Calculated properties

[DFT-HSE06] GeO8SiSn2 (#10), -3% biaxial strain parallel to (001): computed E_g^dir = 3.790 eV
[DFT-r2SCAN] Ge2S5Sb2 (#8), +1.6% axial strain in the [001] direction: b-axis length = 5.472 Å, unit-cell edge length c = 8.755 Å
[PET-OMAD-S+D3(BJ) (machine-learned potential)] BeCd4Se2Te3 (#8), -1% axial strain in the [001] direction: volume = 27.9 Å³/atom
[DFT-PBEsol] Co3Li2O8Ta (#166), +2% axial strain in the [0001] direction: direction-averaged hole mass m_h (harmonic mean) = 2.411 m_e, E_strained − E_unstrained = 2.221 meV/atom, tension-positive uniaxial stress = 4.025 GPa
[DFT-PBE] O6SnSr2Zr (#38), pressure: 2 GPa: volume = 14.0 Å³/atom
[DFT (LDA)] Ag (silver) (#12), -2.4% biaxial strain parallel to (001): volume = 16.1 Å³/atom [experiment: unstrained Ag (Fm-3m): volume 17.06 Å³/atom (diffraction)]
[DFT-PBE] CdSeTeZn (#156), -4.5% axial strain in the [1-100] direction: E_strained − E_unstrained = 9.646 meV/atom, tension-positive uniaxial stress = -2.215 GPa
[DFT-PBEsol] SbScSeTe2 (#44), with the lattice vectors of AsSbSeTe2: D(E) averaged from about 0.2 eV below to about 0.2 eV above E_F = 0.600 states/eV per atom